AgEuSeF in #129
functional: PBEsol
ΔH_f: -2.00 eV per atom

WTa₃ in #225, cell parameters taken from V₃W
functional: r2SCAN
ρ(300 K): 4.5 uOhm cm

ZnCd₄Se₂Te₃ in #160
functional: PBEsol
remark: doubtful: the gap is so narrow that the bands may be inverted
directional harmonic mean hole mass ⟨1/m_h*⟩⁻¹: 0.130 m0

ZnHOF in #160, relaxed from the Cm phase
functional: r2SCAN
volumetric mass density: 4.166 g cm⁻³
average nearest-neighbor distance ⟨d_NN⟩: 1.415 Å
lattice parameter a: 3.147 Å
cell length c: 14.13 Å
minimum nearest-neighbour distance for Zn: 2.010 Å

At₂Cl in #5, cell parameters taken from At₂Br
functional: r2SCAN+D3(BJ)
calculated E_g: 0.84 eV

La₄O₄TeS in #65
functional: HSE06
atomic volume: 21.1 Å³ per atom

TiHfNS in #186
functional: rev-vdW-DF2
calculated E_g: 0.00 eV

AlPtGe in #216
functional: AM05
atomic volume: 17.3 Å³ per atom

LiCaYF6 in P3
functional: PBEsol
volumetric mass density: 4.080 g cm⁻³
average nearest-neighbor distance ⟨d_NN⟩: 2.176 Å
lattice parameter a: 5.726 Å
cell length c: 3.583 Å
⟨d_NN⟩ (Li site, 6-fold coordination): 2.154 Å

alpha-Bi₂SeO₅ in #39, (001)-plane biaxial strain: +3%
functional: r2SCAN+D3(BJ)
lattice parameter a: 11.70 Å
unit-cell parameter b: 16.76 Å
cell length c: 5.397 Å
volumetric mass density: 7.244 g cm⁻³
average nearest-neighbor distance ⟨d_NN⟩: 1.931 Å
shortest Se–neighbor distance in the first coordination shell: 1.695 Å
observed: Bi2SeO5 (Aem2): a = 11.425, b = 16.244, c = 5.487 Å (293 K, diffraction, on the paper's own axes)

PtSnZr₂Te₈ in #156
functional: r2SCAN+D3(BJ)
atomic volume: 29.8 Å³ per atom

cubic BAs in #216, uniaxial [001] strain of +1%
functional: r2SCAN
lowest optical phonon frequency at Γ (imaginary shown as negative): 694.1 cm-1
isotropic average of the lattice thermal conductivity tensor at room temperature: 1366 W/(m K)
300 K lattice thermal conductivity (LTC) transverse to the c axis: 1365 W/(m K)
lattice thermal conductivity in the c direction at room temperature: 1368 W/(m K)
κ_l,avg (300 K, no isotope scattering): 1600 W/(m K)
observed: BAs (zincblende, F-43m): thermal conductivity = 1000 W/(m K) (single crystal, grown by CVT with NH4I); unstrained BAs (F-43m): thermal conductivity = 1200 W/(m K) (300 K), thermal conductivity = 1500 W/(m K) (295 K, nanosecond TDTR)

CsKH2 in R3m
functional: HSE06
calculated E_g^dir: 3.627 eV

RhKO₂ in #227
functional: TASK
m_e*: 2.85 m0

ordered GaI₀.₅Br₀.₅ in #12
functional: LDA
atomic volume: 32.7 Å³ per atom

GaNaCs₂F₆ in #225
functional: MS2
atomic volume: 16.7 Å³ per atom

SrCa2Ga4 in Immm, +3.6% biaxial strain in the (001) plane
functional: HSE06
calculated E_g: 0.00 eV

Mn₂LaO₆ in #162
functional: SevenNet-0 (machine-learned potential)
remark: without LO-TO splitting
ω_max(Γ): 624 cm-1

rock-salt YSe in #225
functional: PBEsol
bulk modulus: 87 GPa
observed: bulk modulus = 82 GPa

HfV2WO10 in P4
functional: mBEEF
remark: doubtful
directional harmonic mean hole mass ⟨1/m_h*⟩⁻¹: 0.569 m0

DyIrSi3 in I4mm
functional: r2SCAN
magnetic moment: 0.93 μ_B/atom

rutile GeO₂, +1.5% [001]/[110] shear strain
functional: HSE12s
lowest optical phonon frequency at Γ (imaginary shown as negative): 181.5 cm-1

ordered GaSe₀.₅S₀.₅ in #10
functional: GW (G0W0@r2SCAN)
calculated E_g^dir: 2.649 eV

WTiC₂ in #160
functional: SevenNet-0 (machine-learned potential)
bulk modulus: 313 GPa